a learned potential, on a structure that the potential relaxed and DFT didn't run on Nb2O5 [Pbam] finished: volume by a learned potential, on a structure that it relaxed and DFT didn't = 12.15 Å³ per atom, formation energy by a learned potential, on a structure that it relaxed and DFT didn't = -2.802 eV per atom, energy above rivals by a learned potential, on a structure that it relaxed and DFT didn't = 54 meV per atom; vs measured: Nb2O5 (C2/c): volume 11.91 Å³/atom (diffraction); Nb2O5 (phase not stated): formation enthalpy -1898.7 kJ/mol
a learned potential, on a structure that the potential relaxed and DFT didn't run on YScB₃H [R-3m] finished: volume by a learned potential, on a structure that it relaxed and DFT didn't = 10.62 Å³ per atom, formation energy by a learned potential, on a structure that it relaxed and DFT didn't = -0.696 eV per atom, energy above rivals by a learned potential, on a structure that it relaxed and DFT didn't = 104 meV per atom
a learned potential, on a structure that the potential relaxed and DFT didn't run on CuPCl₈ [C2/c] finished: volume by a learned potential, on a structure that it relaxed and DFT didn't = 27.76 Å³ per atom, formation energy by a learned potential, on a structure that it relaxed and DFT didn't = -0.627 eV per atom, energy above rivals by a learned potential, on a structure that it relaxed and DFT didn't = 62 meV per atom
a learned potential, on a structure that the potential relaxed and DFT didn't run on HoCoPd₆ [Fm-3m] finished: volume by a learned potential, on a structure that it relaxed and DFT didn't = 15.35 Å³ per atom, formation energy by a learned potential, on a structure that it relaxed and DFT didn't = -0.442 eV per atom, energy above rivals by a learned potential, on a structure that it relaxed and DFT didn't = 46 meV per atom
a learned potential, on a structure that the potential relaxed and DFT didn't run on LuAlSn [Cmcm] finished: volume by a learned potential, on a structure that it relaxed and DFT didn't = 22.32 Å³ per atom, formation energy by a learned potential, on a structure that it relaxed and DFT didn't = -0.480 eV per atom, energy above rivals by a learned potential, on a structure that it relaxed and DFT didn't = 68 meV per atom
a learned potential, on a structure that the potential relaxed and DFT didn't run on BaYb2SiO5 [I4/mcm] finished: volume by a learned potential, on a structure that it relaxed and DFT didn't = 13.58 Å³ per atom, formation energy by a learned potential, on a structure that it relaxed and DFT didn't = -3.290 eV per atom, energy above rivals by a learned potential, on a structure that it relaxed and DFT didn't = 58 meV per atom
a learned potential, on a structure that the potential relaxed and DFT didn't run on K2CaRhAl [P4/nmm] finished: volume by a learned potential, on a structure that it relaxed and DFT didn't = 37.37 Å³ per atom, formation energy by a learned potential, on a structure that it relaxed and DFT didn't = -0.331 eV per atom, energy above rivals by a learned potential, on a structure that it relaxed and DFT didn't = 125 meV per atom
a learned potential, on a structure that the potential relaxed and DFT didn't run on GeNbTe [P4/nmm] finished: volume by a learned potential, on a structure that it relaxed and DFT didn't = 21.05 Å³ per atom, formation energy by a learned potential, on a structure that it relaxed and DFT didn't = -0.431 eV per atom, energy above rivals by a learned potential, on a structure that it relaxed and DFT didn't = 73 meV per atom
a learned potential, on a structure that the potential relaxed and DFT didn't run on lithium tetrafluoroborate (LiBF₄) [Cmcm] finished: volume by a learned potential, on a structure that it relaxed and DFT didn't = 10.17 Å³ per atom, formation energy by a learned potential, on a structure that it relaxed and DFT didn't = -3.211 eV per atom, energy above rivals by a learned potential, on a structure that it relaxed and DFT didn't = 8 meV per atom; vs measured: LiBF4 (P3121): volume 12.67 Å³/atom (200 K, diffraction), formation enthalpy -1838.4 kJ/mol (298 K)
a learned potential, on a structure that the potential relaxed and DFT didn't run on Cs₃PtSnGe₃ [P2₁/m] finished: volume by a learned potential, on a structure that it relaxed and DFT didn't = 35.50 Å³ per atom, formation energy by a learned potential, on a structure that it relaxed and DFT didn't = -0.266 eV per atom, energy above rivals by a learned potential, on a structure that it relaxed and DFT didn't = 86 meV per atom
a learned potential, on a structure that the potential relaxed and DFT didn't run on Sr2RhH4 [I4/mmm] finished: volume by a learned potential, on a structure that it relaxed and DFT didn't = 15.04 Å³ per atom, formation energy by a learned potential, on a structure that it relaxed and DFT didn't = -0.484 eV per atom, energy above rivals by a learned potential, on a structure that it relaxed and DFT didn't = 92 meV per atom
a learned potential, on a structure that the potential relaxed and DFT didn't run on Li2SO4 [I4/m] finished: volume by a learned potential, on a structure that it relaxed and DFT didn't = 14.05 Å³ per atom, formation energy by a learned potential, on a structure that it relaxed and DFT didn't = -2.121 eV per atom, energy above rivals by a learned potential, on a structure that it relaxed and DFT didn't = 47 meV per atom; vs measured: Li2SO4 (P21/c): volume 11.70 Å³/atom (diffraction); Li2SO4 (β, P21/c): formation enthalpy -343.33 kcal/mol